First-principles data

Formula & Space group & observed & Method & Remark & Result \\
\hline
SrCa2UN4 & Fmm2 & - & r²SCAN & - & BTE-calculated LTC along the a axis at 300 K using r2SCAN 6.03 W/m-K; κ_ph(300 K) parallel to b from the Peierls–Boltzmann equation at the r²SCAN level 7.70 W/m-K; κ_L along c at 300 K (r2SCAN-BTE) 5.87 W/m-K; phonon MFP at 50% of cumulative κ_L at 300 K from the Boltzmann transport equation with r2SCAN 76.0 nm; average lattice thermal conductivity κ_L at 300 K without isotope scattering (Boltzmann transport equation, r2SCAN) 6.56 W/m-K; four-phonon scattering fraction for heat-carrying modes at 300 K from the Boltzmann transport equation with r2SCAN 11.8 % \\
BeZn3Se4 & P-43m & - & r²SCAN & - & BTE-calculated LTC along the a axis at 300 K using r2SCAN 15.97 W/m-K; κ_ph(300 K) parallel to b from the Peierls–Boltzmann equation at the r²SCAN level 15.97 W/m-K; κ_L along c at 300 K (r2SCAN-BTE) 15.97 W/m-K; phonon MFP at 50% of cumulative κ_L at 300 K from the Boltzmann transport equation with r2SCAN 125.0 nm; average lattice thermal conductivity κ_L at 300 K without isotope scattering (Boltzmann transport equation, r2SCAN) 17.24 W/m-K; four-phonon scattering fraction for heat-carrying modes at 300 K from the Boltzmann transport equation with r2SCAN 13.2 % \\
Ti2ZnMgO6 & R3 & - & r²SCAN & - & BTE-calculated LTC along the a axis at 300 K using r2SCAN 6.55 W/m-K; κ_ph(300 K) parallel to b from the Peierls–Boltzmann equation at the r²SCAN level 6.55 W/m-K; κ_L along c at 300 K (r2SCAN-BTE) 5.87 W/m-K; phonon MFP at 50% of cumulative κ_L at 300 K from the Boltzmann transport equation with r2SCAN 49.6 nm; average lattice thermal conductivity κ_L at 300 K without isotope scattering (Boltzmann transport equation, r2SCAN) 6.39 W/m-K; four-phonon scattering fraction for heat-carrying modes at 300 K from the Boltzmann transport equation with r2SCAN 10.7 % \\
WMn3O6 & R-3 & - & r²SCAN & without scattering by spins & BTE-calculated LTC along the a axis at 300 K using r2SCAN 2.00 W/m-K; κ_ph(300 K) parallel to b from the Peierls–Boltzmann equation at the r²SCAN level 2.00 W/m-K; κ_L along c at 300 K (r2SCAN-BTE) 1.62 W/m-K; average lattice thermal conductivity κ_L at 300 K without isotope scattering (Boltzmann transport equation, r2SCAN) 1.88 W/m-K; LTC in the direction of easiest heat flow at 300 K from the phonon Boltzmann equation at the r2SCAN level 2.00 W/m-K \\
YHS & P-6m2 & - & r²SCAN & - & BTE-calculated LTC along the a axis at 300 K using r2SCAN 31.08 W/m-K; κ_ph(300 K) parallel to b from the Peierls–Boltzmann equation at the r²SCAN level 31.08 W/m-K; κ_L along c at 300 K (r2SCAN-BTE) 23.96 W/m-K; phonon MFP at 50% of cumulative κ_L at 300 K from the Boltzmann transport equation with r2SCAN 64.7 nm; average lattice thermal conductivity κ_L at 300 K without isotope scattering (Boltzmann transport equation, r2SCAN) 29.02 W/m-K; four-phonon scattering fraction for heat-carrying modes at 300 K from the Boltzmann transport equation with r2SCAN 7.0 % \\
Al2ZnGeN4 & I-42m & - & r²SCAN & - & BTE-calculated LTC along the a axis at 300 K using r2SCAN 81.85 W/m-K; κ_ph(300 K) parallel to b from the Peierls–Boltzmann equation at the r²SCAN level 81.85 W/m-K; κ_L along c at 300 K (r2SCAN-BTE) 73.60 W/m-K; phonon MFP at 50% of cumulative κ_L at 300 K from the Boltzmann transport equation with r2SCAN 332.6 nm; average lattice thermal conductivity κ_L at 300 K without isotope scattering (Boltzmann transport equation, r2SCAN) 86.66 W/m-K; four-phonon scattering fraction for heat-carrying modes at 300 K from the Boltzmann transport equation with r2SCAN 2.6 % \\
BaPbTeO6 & P312 & - & r²SCAN & - & BTE-calculated LTC along the a axis at 300 K using r2SCAN 4.42 W/m-K; κ_ph(300 K) parallel to b from the Peierls–Boltzmann equation at the r²SCAN level 4.42 W/m-K; κ_L along c at 300 K (r2SCAN-BTE) 2.74 W/m-K; phonon MFP at 50% of cumulative κ_L at 300 K from the Boltzmann transport equation with r2SCAN 28.2 nm; average lattice thermal conductivity κ_L at 300 K without isotope scattering (Boltzmann transport equation, r2SCAN) 3.88 W/m-K; four-phonon scattering fraction for heat-carrying modes at 300 K from the Boltzmann transport equation with r2SCAN 6.5 % \\
InBe2SbN4 & Pmn2_1 & - & r²SCAN & - & BTE-calculated LTC along the a axis at 300 K using r2SCAN 12.24 W/m-K; κ_ph(300 K) parallel to b from the Peierls–Boltzmann equation at the r²SCAN level 9.85 W/m-K; κ_L along c at 300 K (r2SCAN-BTE) 13.36 W/m-K; phonon MFP at 50% of cumulative κ_L at 300 K from the Boltzmann transport equation with r2SCAN 90.0 nm; average lattice thermal conductivity κ_L at 300 K without isotope scattering (Boltzmann transport equation, r2SCAN) 11.90 W/m-K; four-phonon scattering fraction for heat-carrying modes at 300 K from the Boltzmann transport equation with r2SCAN 3.6 % \\
LiMgAlF6 & P321 & - & r²SCAN+rVV10 & - & BTE-calculated LTC along the a axis at 300 K using r2SCAN 6.14 W/m-K; κ_ph(300 K) parallel to b from the Peierls–Boltzmann equation at the r²SCAN level 6.14 W/m-K; κ_L along c at 300 K (r2SCAN-BTE) 6.28 W/m-K; phonon MFP at 50% of cumulative κ_L at 300 K from the Boltzmann transport equation with r2SCAN 25.9 nm; average lattice thermal conductivity κ_L at 300 K without isotope scattering (Boltzmann transport equation, r2SCAN) 6.23 W/m-K; four-phonon scattering fraction for heat-carrying modes at 300 K from the Boltzmann transport equation with r2SCAN 5.3 % \\
Th2C2Te & C2/c & - & r²SCAN & without scattering by electrons; metallic, and in good metals electrons carry most of the heat; the lattice part leaves out scattering by electrons, so may be too high & BTE-calculated LTC along the a axis at 300 K using r2SCAN 4.80 W/m-K; κ_ph(300 K) parallel to b from the Peierls–Boltzmann equation at the r²SCAN level 5.92 W/m-K; κ_L along c at 300 K (r2SCAN-BTE) 5.91 W/m-K; average lattice thermal conductivity κ_L at 300 K without isotope scattering (Boltzmann transport equation, r2SCAN) 5.77 W/m-K; LTC in the direction of easiest heat flow at 300 K from the phonon Boltzmann equation at the r2SCAN level 6.05 W/m-K \\
Tm2SiO5 & P21/c & - & r²SCAN & - & BTE-calculated LTC along the a axis at 300 K using r2SCAN 2.55 W/m-K; κ_ph(300 K) parallel to b from the Peierls–Boltzmann equation at the r²SCAN level 4.07 W/m-K; κ_L along c at 300 K (r2SCAN-BTE) 4.42 W/m-K; phonon MFP at 50% of cumulative κ_L at 300 K from the Boltzmann transport equation with r2SCAN 37.0 nm; average lattice thermal conductivity κ_L at 300 K without isotope scattering (Boltzmann transport equation, r2SCAN) 3.58 W/m-K; four-phonon scattering fraction for heat-carrying modes at 300 K from the Boltzmann transport equation with r2SCAN 6.5 % \\
Fe3Sr2O3Se2 & Pbam & - & r²SCAN & without scattering by spins & BTE-calculated LTC along the a axis at 300 K using r2SCAN 2.02 W/m-K; κ_ph(300 K) parallel to b from the Peierls–Boltzmann equation at the r²SCAN level 1.33 W/m-K; κ_L along c at 300 K (r2SCAN-BTE) 3.65 W/m-K; average lattice thermal conductivity κ_L at 300 K without isotope scattering (Boltzmann transport equation, r2SCAN) 2.35 W/m-K; LTC in the direction of easiest heat flow at 300 K from the phonon Boltzmann equation at the r2SCAN level 3.65 W/m-K \\
Fe2ZnCu6Si3S12 & I-4 & - & r²SCAN & without scattering by spins & BTE-calculated LTC along the a axis at 300 K using r2SCAN 5.67 W/m-K; κ_ph(300 K) parallel to b from the Peierls–Boltzmann equation at the r²SCAN level 5.67 W/m-K; κ_L along c at 300 K (r2SCAN-BTE) 5.83 W/m-K; average lattice thermal conductivity κ_L at 300 K without isotope scattering (Boltzmann transport equation, r2SCAN) 5.75 W/m-K; LTC in the direction of easiest heat flow at 300 K from the phonon Boltzmann equation at the r2SCAN level 5.83 W/m-K \\
SnZrO4 & Cmmm & - & r²SCAN & - & BTE-calculated LTC along the a axis at 300 K using r2SCAN 24.21 W/m-K; κ_ph(300 K) parallel to b from the Peierls–Boltzmann equation at the r²SCAN level 25.82 W/m-K; κ_L along c at 300 K (r2SCAN-BTE) 39.23 W/m-K; phonon MFP at 50% of cumulative κ_L at 300 K from the Boltzmann transport equation with r2SCAN 63.0 nm; average lattice thermal conductivity κ_L at 300 K without isotope scattering (Boltzmann transport equation, r2SCAN) 30.60 W/m-K; four-phonon scattering fraction for heat-carrying modes at 300 K from the Boltzmann transport equation with r2SCAN 3.7 % \\
Ga2Sr2S5 & Pbca & - & r²SCAN & - & BTE-calculated LTC along the a axis at 300 K using r2SCAN 1.68 W/m-K; κ_ph(300 K) parallel to b from the Peierls–Boltzmann equation at the r²SCAN level 1.28 W/m-K; κ_L along c at 300 K (r2SCAN-BTE) 1.65 W/m-K; phonon MFP at 50% of cumulative κ_L at 300 K from the Boltzmann transport equation with r2SCAN 35.6 nm; average lattice thermal conductivity κ_L at 300 K without isotope scattering (Boltzmann transport equation, r2SCAN) 1.56 W/m-K; four-phonon scattering fraction for heat-carrying modes at 300 K from the Boltzmann transport equation with r2SCAN 6.0 % \\
GdScO3 & Pnma & thermal conductivity = 3.5 W/(m K) (350 K, 3-omega) & r²SCAN & without scattering by spins & BTE-calculated LTC along the a axis at 300 K using r2SCAN 4.02 W/m-K; κ_ph(300 K) parallel to b from the Peierls–Boltzmann equation at the r²SCAN level 3.59 W/m-K; κ_L along c at 300 K (r2SCAN-BTE) 4.25 W/m-K; average lattice thermal conductivity κ_L at 300 K without isotope scattering (Boltzmann transport equation, r2SCAN) 3.98 W/m-K; LTC in the direction of easiest heat flow at 300 K from the phonon Boltzmann equation at the r2SCAN level 4.25 W/m-K \\
SnGa2MgN4 & I-42m & - & r²SCAN & - & BTE-calculated LTC along the a axis at 300 K using r2SCAN 67.50 W/m-K; κ_ph(300 K) parallel to b from the Peierls–Boltzmann equation at the r²SCAN level 67.50 W/m-K; κ_L along c at 300 K (r2SCAN-BTE) 69.71 W/m-K; phonon MFP at 50% of cumulative κ_L at 300 K from the Boltzmann transport equation with r2SCAN 321.7 nm; average lattice thermal conductivity κ_L at 300 K without isotope scattering (Boltzmann transport equation, r2SCAN) 75.76 W/m-K; four-phonon scattering fraction for heat-carrying modes at 300 K from the Boltzmann transport equation with r2SCAN 3.0 % \\
CdAg2SiSe2S2 & C2 & - & r²SCAN & - & BTE-calculated LTC along the a axis at 300 K using r2SCAN 0.41 W/m-K; κ_ph(300 K) parallel to b from the Peierls–Boltzmann equation at the r²SCAN level 0.44 W/m-K; κ_L along c at 300 K (r2SCAN-BTE) 0.51 W/m-K; phonon MFP at 50% of cumulative κ_L at 300 K from the Boltzmann transport equation with r2SCAN 8.1 nm; average lattice thermal conductivity κ_L at 300 K without isotope scattering (Boltzmann transport equation, r2SCAN) 0.45 W/m-K; four-phonon scattering fraction for heat-carrying modes at 300 K from the Boltzmann transport equation with r2SCAN 30.8 % \\
LuLiTeS & P3m1 & - & r²SCAN+rVV10 & - & BTE-calculated LTC along the a axis at 300 K using r2SCAN 12.44 W/m-K; κ_ph(300 K) parallel to b from the Peierls–Boltzmann equation at the r²SCAN level 12.44 W/m-K; κ_L along c at 300 K (r2SCAN-BTE) 4.09 W/m-K; phonon MFP at 50% of cumulative κ_L at 300 K from the Boltzmann transport equation with r2SCAN 65.2 nm; average lattice thermal conductivity κ_L at 300 K without isotope scattering (Boltzmann transport equation, r2SCAN) 9.82 W/m-K; four-phonon scattering fraction for heat-carrying modes at 300 K from the Boltzmann transport equation with r2SCAN 14.8 % \\
InAlN2 & Pna21 & - & r²SCAN & - & BTE-calculated LTC along the a axis at 300 K using r2SCAN 49.74 W/m-K; κ_ph(300 K) parallel to b from the Peierls–Boltzmann equation at the r²SCAN level 53.87 W/m-K; κ_L along c at 300 K (r2SCAN-BTE) 52.56 W/m-K; phonon MFP at 50% of cumulative κ_L at 300 K from the Boltzmann transport equation with r2SCAN 596.6 nm; average lattice thermal conductivity κ_L at 300 K without isotope scattering (Boltzmann transport equation, r2SCAN) 52.31 W/m-K; four-phonon scattering fraction for heat-carrying modes at 300 K from the Boltzmann transport equation with r2SCAN 2.9 % \\
RhO2 & Pa-3 & - & r²SCAN & without scattering by electrons or spins; metallic, and in good metals electrons carry most of the heat; the lattice part leaves out scattering by electrons, so may be too high & BTE-calculated LTC along the a axis at 300 K using r2SCAN 102.21 W/m-K; κ_ph(300 K) parallel to b from the Peierls–Boltzmann equation at the r²SCAN level 102.21 W/m-K; κ_L along c at 300 K (r2SCAN-BTE) 102.21 W/m-K; average lattice thermal conductivity κ_L at 300 K without isotope scattering (Boltzmann transport equation, r2SCAN) 102.43 W/m-K; LTC in the direction of easiest heat flow at 300 K from the phonon Boltzmann equation at the r2SCAN level 102.21 W/m-K \\
BiLaCaSrO6 & Pc & - & r²SCAN & - & BTE-calculated LTC along the a axis at 300 K using r2SCAN 2.44 W/m-K; κ_ph(300 K) parallel to b from the Peierls–Boltzmann equation at the r²SCAN level 2.43 W/m-K; κ_L along c at 300 K (r2SCAN-BTE) 2.39 W/m-K; phonon MFP at 50% of cumulative κ_L at 300 K from the Boltzmann transport equation with r2SCAN 44.7 nm; average lattice thermal conductivity κ_L at 300 K without isotope scattering (Boltzmann transport equation, r2SCAN) 2.43 W/m-K; four-phonon scattering fraction for heat-carrying modes at 300 K from the Boltzmann transport equation with r2SCAN 14.4 % \\
Cd2Sn2AsP3 & C2 & - & r²SCAN+rVV10 & - & BTE-calculated LTC along the a axis at 300 K using r2SCAN 12.11 W/m-K; κ_ph(300 K) parallel to b from the Peierls–Boltzmann equation at the r²SCAN level 11.18 W/m-K; κ_L along c at 300 K (r2SCAN-BTE) 12.18 W/m-K; phonon MFP at 50% of cumulative κ_L at 300 K from the Boltzmann transport equation with r2SCAN 321.9 nm; average lattice thermal conductivity κ_L at 300 K without isotope scattering (Boltzmann transport equation, r2SCAN) 12.24 W/m-K; four-phonon scattering fraction for heat-carrying modes at 300 K from the Boltzmann transport equation with r2SCAN 17.9 % \\
SnCdLi2S4 & Pmn2_1 & - & r²SCAN+rVV10 & - & BTE-calculated LTC along the a axis at 300 K using r2SCAN 7.48 W/m-K; κ_ph(300 K) parallel to b from the Peierls–Boltzmann equation at the r²SCAN level 3.12 W/m-K; κ_L along c at 300 K (r2SCAN-BTE) 5.44 W/m-K; phonon MFP at 50% of cumulative κ_L at 300 K from the Boltzmann transport equation with r2SCAN 81.4 nm; average lattice thermal conductivity κ_L at 300 K without isotope scattering (Boltzmann transport equation, r2SCAN) 5.49 W/m-K; four-phonon contribution to the total scattering rate of heat-carrying phonons at 300 K (dispersion-corrected r2SCAN) 12.7 % \\
TlTiSbO6 & P312 & - & r²SCAN & - & BTE-calculated LTC along the a axis at 300 K using r2SCAN 6.72 W/m-K; κ_ph(300 K) parallel to b from the Peierls–Boltzmann equation at the r²SCAN level 6.72 W/m-K; κ_L along c at 300 K (r2SCAN-BTE) 6.10 W/m-K; phonon MFP at 50% of cumulative κ_L at 300 K from the Boltzmann transport equation with r2SCAN 35.8 nm; average lattice thermal conductivity κ_L at 300 K without isotope scattering (Boltzmann transport equation, r2SCAN) 6.53 W/m-K; four-phonon scattering fraction for heat-carrying modes at 300 K from the Boltzmann transport equation with r2SCAN 4.9 % \\
monoclinic wolframite scandium niobate & - & - & r²SCAN & - & BTE-calculated LTC along the a axis at 300 K using r2SCAN 8.80 W/m-K; κ_ph(300 K) parallel to b from the Peierls–Boltzmann equation at the r²SCAN level 5.70 W/m-K; κ_L along c at 300 K (r2SCAN-BTE) 10.48 W/m-K; phonon MFP at 50% of cumulative κ_L at 300 K from the Boltzmann transport equation with r2SCAN 22.6 nm; average lattice thermal conductivity κ_L at 300 K without isotope scattering (Boltzmann transport equation, r2SCAN) 8.33 W/m-K; four-phonon scattering fraction for heat-carrying modes at 300 K from the Boltzmann transport equation with r2SCAN 4.0 % \\
IrY2O6 & P2_1/c & - & r²SCAN & without scattering by spins & BTE-calculated LTC along the a axis at 300 K using r2SCAN 4.00 W/m-K; κ_ph(300 K) parallel to b from the Peierls–Boltzmann equation at the r²SCAN level 4.88 W/m-K; κ_L along c at 300 K (r2SCAN-BTE) 2.60 W/m-K; average lattice thermal conductivity κ_L at 300 K without isotope scattering (Boltzmann transport equation, r2SCAN) 3.75 W/m-K; LTC in the direction of easiest heat flow at 300 K from the phonon Boltzmann equation at the r2SCAN level 4.88 W/m-K \\
RbSbTeO6 & P312 & - & r²SCAN & - & BTE-calculated LTC along the a axis at 300 K using r2SCAN 8.67 W/m-K; κ_ph(300 K) parallel to b from the Peierls–Boltzmann equation at the r²SCAN level 8.67 W/m-K; κ_L along c at 300 K (r2SCAN-BTE) 1.17 W/m-K; phonon MFP at 50% of cumulative κ_L at 300 K from the Boltzmann transport equation with r2SCAN 15.5 nm; average lattice thermal conductivity κ_L at 300 K without isotope scattering (Boltzmann transport equation, r2SCAN) 6.26 W/m-K; four-phonon scattering fraction for heat-carrying modes at 300 K from the Boltzmann transport equation with r2SCAN 13.1 % \\
CdIn4Sb4Se & R3m & - & r²SCAN & without scattering by electrons & BTE-calculated LTC along the a axis at 300 K using r2SCAN 6.63 W/m-K; κ_ph(300 K) parallel to b from the Peierls–Boltzmann equation at the r²SCAN level 6.63 W/m-K; κ_L along c at 300 K (r2SCAN-BTE) 6.09 W/m-K; average lattice thermal conductivity κ_L at 300 K without isotope scattering (Boltzmann transport equation, r2SCAN) 6.49 W/m-K; LTC in the direction of easiest heat flow at 300 K from the phonon Boltzmann equation at the r2SCAN level 6.63 W/m-K \\
AlIn2Sb3 & I-4m2 & - & r²SCAN+rVV10 & - & BTE-calculated LTC along the a axis at 300 K using r2SCAN 13.62 W/m-K; κ_ph(300 K) parallel to b from the Peierls–Boltzmann equation at the r²SCAN level 13.62 W/m-K; κ_L along c at 300 K (r2SCAN-BTE) 8.02 W/m-K; phonon MFP at 50% of cumulative κ_L at 300 K from the Boltzmann transport equation with r2SCAN 237.1 nm; average lattice thermal conductivity κ_L at 300 K without isotope scattering (Boltzmann transport equation, r2SCAN) 11.82 W/m-K; four-phonon contribution to the total scattering rate of heat-carrying phonons at 300 K (dispersion-corrected r2SCAN) 20.2 % \\
TiGeO4 & Cmmm & - & r²SCAN & - & BTE-calculated LTC along the a axis at 300 K using r2SCAN 12.69 W/m-K; κ_ph(300 K) parallel to b from the Peierls–Boltzmann equation at the r²SCAN level 16.23 W/m-K; κ_L along c at 300 K (r2SCAN-BTE) 27.62 W/m-K; phonon MFP at 50% of cumulative κ_L at 300 K from the Boltzmann transport equation with r2SCAN 22.9 nm; average lattice thermal conductivity κ_L at 300 K without isotope scattering (Boltzmann transport equation, r2SCAN) 19.15 W/m-K; four-phonon scattering fraction for heat-carrying modes at 300 K from the Boltzmann transport equation with r2SCAN 6.8 % \\
Bi2GeO5 & Cmc2_1 & - & r²SCAN & - & BTE-calculated LTC along the a axis at 300 K using r2SCAN 1.07 W/m-K; κ_ph(300 K) parallel to b from the Peierls–Boltzmann equation at the r²SCAN level 1.45 W/m-K; κ_L along c at 300 K (r2SCAN-BTE) 1.90 W/m-K; phonon MFP at 50% of cumulative κ_L at 300 K from the Boltzmann transport equation with r2SCAN 5.2 nm; average lattice thermal conductivity κ_L at 300 K without isotope scattering (Boltzmann transport equation, r2SCAN) 1.48 W/m-K; four-phonon scattering fraction for heat-carrying modes at 300 K from the Boltzmann transport equation with r2SCAN 19.6 % \\